Benchmark for KLaFe(CN)6 (P-31c)

Volume
- calculated, r2SCAN meta-GGA: 18.25 Å³/atom
- expt.: 18.24 Å³/atom (150 K, diffraction)